r2SCAN gives Mg3RhGa2 (Immm) (+2% uniaxial strain along [100]) (remark: without LO-TO splitting) a highest optical phonon frequency at Γ of 294 cm-1. r2SCAN predicts that CaAlNbIr$_2$ (I$\bar{4}$m2) has an intrinsic resistivity at 300 K of 51.4 micro-ohm cm. PBEsol predicts that Be$_3$HgZn$_2$Te$_6$ (P3m1) has a conduction-band effective mass of 0.34 m₀. r2SCAN predicts that Pd$_2$In$_3$ (P$\bar{3}$m1) (under biaxial strain of -2.4% in the (0001) plane, other dimensions fixed) has a density of states within about 0.2 eV of the Fermi energy of 0.257 states/eV per atom. r2SCAN predicts that MgCd4Se5 (R3m) (-1.2% biaxial strain in the (0001) plane) has a V/N of 27.9 Å³/atom. r2SCAN gives Cd2HfSnO6 (R3) (+1.5% biaxial strain in the (0001) plane) a V/N of 12.7 Å³/atom. PBEsol gives Ta$_3$HfV$_2$C$_6$ (P4mm) a K$_0$ of 310 GPa. RPA@r2SCAN gives CuAl$_5$O$_8$ (F$\bar{4}$3m) an E$_{form}$ of -3.01 eV per atom. HSE06 predicts that GaAl3N3As (P3m1) has a lowest optical-branch frequency at the BZ center (negative for an imaginary mode) of 68.61 cm-1. r2SCAN gives MgCdZnO$_3$ (P3m1) (remark: doubtful) a hole eff. mass (directional harmonic avg.) of 0.772 m₀. r2SCAN predicts that beta-Ge3N4 (P63/m) has a lowest optical-branch frequency at the BZ center (negative for an imaginary mode) of 112.6 cm-1, a mean clamped-ion dielectric constant of 4.773, a zero-frequency electronic refractive index (directional average) of 2.185 and a Δn (n$_e$ − n$_o$) of 0.032. When Ge3N4 (Fd-3m) is measured, the refractive index is 2.4 (Brillouin scattering combined with laser ultrasonics). r2SCAN+D3(BJ) gives Sn3TeSe5 (P3m1) a V/N of 27.3 Å³/atom. PET-OMAD-S (machine-learned potential) predicts that CdInSbS (R3m) has an E$_{form}$ of -0.29 eV per atom. rev-vdW-DF2 gives WSSe (R3m) (remark: without LO-TO splitting) a highest optical phonon frequency at Γ of 409 cm-1. In the lab, WSSe (Janus 2H-type monolayer, P3m1) shows a highest zone-centre phonon of 423 cm⁻¹ (monolayer, 10 K, Raman). PBEsol gives CrFe5Pd4 (Cmmm) (remark: doubtful) a V/N of 12.6 Å³/atom. r2SCAN+rVV10 predicts that WMo$_2$Se$_2$Te$_4$ (P3m1) (under biaxial strain of -1% in the (0001) plane) has a unit-cell edge length a of 3.417 Å, a cell length c of 21.58 Å, a crystallographic density D$_x$ of 7.947 g cm⁻³, a nearest-neighbor distance averaged over all atoms of 2.652 Å, a shortest bond length from Te to its first coordination sphere of 2.699 Å and a maximum first-shell bond length around tellurium of 2.700 Å.